BiNaO2 (space group R-3m)
functional: DFT-PBE
ρ: 7.030 g/cm^3
mean nearest-neighbour distance: 2.469 Å
a-axis length: 3.543 Å
lattice constant c: 17.20 Å
mean distance between the sodium site and the 6 closest atoms: 2.560 Å

Ir5La (space group P6/mmm)
functional: DFT-PBE
ρ: 16.80 g/cm^3
mean nearest-neighbour distance: 2.740 Å
a-axis length: 5.382 Å
lattice constant c: 4.334 Å
average distance from the Ir site to its first coordination shell: 2.674 Å
lab value: a = 5.399, c = 4.203 Å (diffraction)